Computed values

HSE06@PBE gives Zn₂Na₂O₃ (P2₁/c) a calculated smallest direct gap of 2.799 eV. revPBE gives Cu (Fm-3m) a volume of 12.3 Å³ per atom. Experimentally, it has a volume of 11.60 Å³/atom (diffraction).